Compound & Symmetry & System & experimental value & Theory & Remark & Bulk modulus [GPa] \\
\hline
geikielite (magnesium titanium trioxide) & R$\bar{3}$ & r2SCAN-optimized structure & bulk modulus 161 GPa (single crystal, high-pressure single-crystal X-ray diffraction) & AFQMC, under hydrostatic pressure & in a supercell of 10 atoms, carried to the infinite crystal by the RPA & 180 \\
HoMnO3 & P63cm & - & - & revPBE & - & 144 \\
lutetium lithium fluoride (LiLuF$_{4}$) & I4$_{1}$/a & - & bulk modulus 85 GPa (scheelite, 298 K, Birch-Murnaghan fit, synchrotron powder XRD) & DFT (r2SCAN) & - & 93 \\
cubic Laves phase Cr$_{2}$Nb & - & - & bulk modulus 229.4 GPa (experiment quoted from Chu et al. 1995) & optB86b-vdW & - & 238 \\
iron(III) oxychloride (FeOCl) & Pmmn & - & bulk modulus 45 GPa (FeOCl type, 6 K, XRD equation of state) & rVV10, Reuss's bound, as under hydrostatic pressure & - & 34 \\
hexagonal WC & P-6m2 & - & bulk modulus 384 GPa (WC type) & vdW-DF-cx & - & 404 \\
neodymium(III) phosphate (NdPO$_{4}$) & P2$_{1}$/c & - & bulk modulus 127 GPa (polycrystal) & LAK & - & 127 \\
Nb4AlC3 & P63/mmc & - & - & LAK & - & 219 \\
cesium potassium manganese fluoride Cs$_{2}$KMnF$_{6}$ & Fm$\bar{3}$m & - & - & HSEsol & - & 39 \\
A15 trimolybdenum silicide & - & - & - & optB88-vdW & - & 246 \\
rock salt columbium carbide & Fm$\bar{3}$m & - & bulk modulus 281 GPa (powder, synchrotron X-ray diffraction in a diamond anvil cell to 38 GPa) & MS2 & - & 318 \\
helvine (Be$_{3}$Mn$_{4}$O$_{12}$SSi$_{3}$) & - & - & bulk modulus 111 GPa (helvite, single crystal, single-crystal compression) & revTPSS & - & 114 \\
α-quartz-type gallium(III) arsenate & - & - & - & rev-vdW-DF2 & - & 37 \\
perovskite potassium trifluoronickelate & Pm$\bar{3}$m & - & bulk modulus 85 GPa (from the measured elastic constants of Rousseau et al. 1974) & DFT (PBEsol) & - & 87 \\
Ni2Si & Pnma & - & bulk modulus 147 GPa (Pbnm, third-order Birch-Murnaghan fit to 75 GPa, X-ray diffraction) & DFT (LDA) & - & 235 \\
rubidium calcium trifluoride (RbCaF$_{3}$) & Pm$\bar{3}$m & - & bulk modulus 50 GPa (295 K, high-pressure neutron powder diffraction) & LAK & - & 60 \\